We ran DFT-LDA on the (100) surface of SnSiO4 (P-421m) (8.9 Å film) and found that its valence band maximum below the vacuum level is 7.92 eV.

When monoclinic ordered Ga₀.₄Al₀.₆Sb(112̄0) surface (Cm, #8) (8.7 Å thick) is calculated with hybrid DFT (HSE06), the valence band maximum below the vacuum level is 5.13 eV.

When rhombohedral ordered Hg₀.₅Zn₀.₅Te(112̄0) surface (R3m, #160) (6.7 Å thick) is calculated with HSEsol, the valence band maximum below the vacuum level is 5.57 eV.

When trigonal ZrCs₂F₆(101̄0) surface (P3̄m1, #164) (16.1 Å thick) is calculated with DFT-LDA, the valence band maximum below the vacuum level is 7.62 eV.

We ran DFT (PBEsol) on zinc-blende ZnS(110) surface (3.8 Å thick) and found that its valence band maximum below the vacuum level is 6.08 eV. In the lab, it shows an ionisation energy of 7.5 eV ((110) face, photoemission).

When a 2D sheet of BP is calculated with DFT (PBE), the valence band maximum below the vacuum level is 5.13 eV.

When monoclinic Al₂Ga₂SiO₈(001) surface (C2/m, #12) (7.5 Å thick) is calculated with r²SCAN+D4, the valence band maximum below the vacuum level is 6.86 eV.

When the (11-20) surface of Ge2SiC (P3m1) (7.2 Å film) is calculated with DFT (PBEsol), the valence band maximum below the vacuum level is 4.73 eV.